Calculated properties

Calculations on orthorhombic LiMnN (Pmn21) with SevenNet-0 (machine-learned potential) (remark: doubtful: it relaxed to a cell whose proportions differ from the given one's by over 8%) yield a B0 of 96 GPa.
Calculations on Ba2Pd3P3 (Immm) (on the lattice of Ba2Pd3As3) with r2SCAN meta-GGA yield a density of states within about 0.4 eV of the Fermi energy of 0.373 states/eV per atom.
Calculations on orthorhombic MnB4 (Pnnm) (+2.25% [100] uniaxial strain, lateral dimensions fixed) with AM05 yield a net magnetization of 0.10 μB/atom.
With DFT-LDA, we obtain for Pb2CdO2I2 (C2/m) an average volume per atom of 24.0 Å^3/atom.
With r2SCAN meta-GGA, we obtain for NbP6O12 (R-3) a heat of formation of -1.88 eV atom⁻¹.
Calculations on rhombohedral Re3TiS4Te4 (R3m) with PBEsol+DMFT yield a computed Eg of 0.00 eV.
Calculations on cubic Laves phase HfW2 with PET-OMat-S (machine-learned potential) yield a lowest q = 0 optical phonon frequency ν_opt (minus sign if imaginary) of 123.9 1/cm.
With B1WC, we obtain for TaNb2Se6H3 (Cm) (Cm order with 67% unlike pairs) a computed Eg of 2.28 eV.
Calculations on C10H12N2 (P21/c) (at 0.5 GPa) with r2SCAN+D3(BJ) yield a unit cell dimension a of 4.942 Å, a b-axis length of 7.138 Å, a lattice parameter c of 11.10 Å, a ρ of 1.367 g/cm^3, an average distance from each atom to its closest neighbor of 1.095 Å and a shortest bond length from H to its first coordination sphere of 1.014 Å.
Calculations on Cd6SSe3Te2 (P3m1) with r2SCAN meta-GGA yield a ρ of 6.830 g/cm^3, an average distance from each atom to its closest neighbor of 2.866 Å, a unit cell dimension a of 4.081 Å, a lattice parameter c of 20.20 Å and a first-shell ⟨d⟩ at the Cd site of 2.878 Å.
With PET-OMAD-S (machine-learned potential), we obtain for tetragonal BeCdGe2P4 (I-4) (remark: without LO-TO splitting) a maximum zone-center phonon frequency (no LO-TO splitting) of 540 1/cm.
With r2SCAN meta-GGA, we obtain for tetragonal Fe4PdMn4 (I4/mmm) a ρ of 7.322 g/cm^3, an average distance from each atom to its closest neighbor of 2.603 Å, a unit cell dimension a of 8.234 Å, a lattice parameter c of 3.676 Å and a mean Pd-site bond distance (CN = 12) of 2.716 Å.
Calculations on monoclinic Ta2S5 (C2/c) with r2SCAN meta-GGA yield a ρ of 5.627 g/cm^3, an average distance from each atom to its closest neighbor of 2.296 Å, a unit cell dimension a of 15.18 Å, a b-axis length of 6.262 Å, a lattice parameter c of 6.748 Å and a conventional unit-cell parameter β of 106.0 °.
With HSE06 hybrid DFT, we obtain for zinc-blende CdTe a computed Eg of 1.50 eV. As measured, it has a band gap of 1.45 eV (298 K).
With r2SCAN+SOC, we obtain for Cu3Au-type PtCu3 a density of states within about 0.2 eV of the Fermi energy of 0.464 states/eV per atom.
With r2SCAN meta-GGA, we obtain for tetragonal Sc2Au (I4/mmm) a ρ of 7.326 g/cm^3, an average distance from each atom to its closest neighbor of 2.918 Å, a unit cell dimension a of 3.325 Å, a lattice parameter c of 11.77 Å and a mean Au-site bond distance (CN = 12) of 3.054 Å.
With r2SCAN meta-GGA, we obtain for triclinic Y6PbGe3Si4 (P1) (-1.5% biaxial strain parallel to (001)) a unit cell dimension a of 5.721 Å, a b-axis length of 7.350 Å, a lattice parameter c of 8.326 Å, a ρ of 5.840 g/cm^3, an average distance from each atom to its closest neighbor of 2.636 Å and a shortest bond length from Si to its first coordination sphere of 2.377 Å.
With HSE06 hybrid DFT, we obtain for monoclinic LaY2Al3O9 (Cm) an average volume per atom of 12.1 Å^3/atom.
With r2SCAN+rVV10, we obtain for trigonal W2MoVTe8 (P3m1) (-1.5% biaxial strain parallel to (0001)) an out-of-plane strain ε⊥ for the (0001) orientation of 0.779 %.
Calculations on Pb3STe2 (P-3m1) with r2SCAN meta-GGA yield a polycrystalline shear modulus in the Voigt-Reuss-Hill approximation of 26.99 GPa, a VRH-averaged elastic modulus E of 67.82 GPa, an isotropic Poisson ratio (VRH) of 0.256, a longitudinal wave speed cL in a polycrystal of 3.233 km/s and a polycrystalline transverse sound velocity of 1.851 km/s.
With DFT (PBEsol), we obtain for tetragonal PrSCl (P4/nmm) (under +2.4% shear between [110] and [001]) a net magnetization of 0.67 μB/atom.
With DFT (PBEsol), we obtain for tetragonal U2RhTl8 (P4/mmm) a lowest q = 0 optical phonon frequency ν_opt (minus sign if imaginary) of -79.17 1/cm.
Calculations on trigonal Y2Ag4In3 (P-3m1) with r2SCAN meta-GGA yield an average volume per atom of 21.6 Å^3/atom.
With MACE-MPA-0 (machine-learned potential), we obtain for rhombohedral Ga4B3As7 (R3) a B0 of 76 GPa.
Calculations on BaFBr (P4/nmm) (on the lattice of BaFCl) with TPSS yield a computed minimum direct band gap of 4.743 eV. Measurements on unstrained BaFBr (P4/nmm) find a band gap of 8.3 eV (excitation spectrum threshold).
With mBJ, we obtain for monoclinic C14H24Ge2 (C2/m) (under an applied pressure of 2 GPa) a computed Eg of 5.01 eV.
Calculations on tetragonal MgPb4Se4Te (I4mm) with PET-OMat-S (machine-learned potential) yield an average volume per atom of 29.9 Å^3/atom.
With HSE12, we obtain for a sheet of Ge2SeTe a computed minimum direct band gap of 1.128 eV.
Calculations on MgPdO3 (P63/mmc) with AM05 yield an effective mass of electrons of 1.62 mₑ.
Calculations on rhombohedral Ca2Ni6SnC (R-3m) (+1.2% biaxial strain parallel to (0001)) with DFT (PBEsol) (remark: doubtful: the average over energy may be far from the value at the Fermi level itself, and can even change the other way) yield a density of states within about 0.2 eV of the Fermi energy of 0.534 states/eV per atom.
With HSE06 hybrid DFT, we obtain for 3R-CaGe2 (R-3m) a density of states within about 0.2 eV of the Fermi energy of 0.130 states/eV per atom.
With DFT (PBEsol), we obtain for 36H-SiC (+3% [0001] uniaxial strain) an E_strained − E_unstrained of 14.88 meV per atom and a uniaxial normal stress (compression negative) of 15.12 GPa.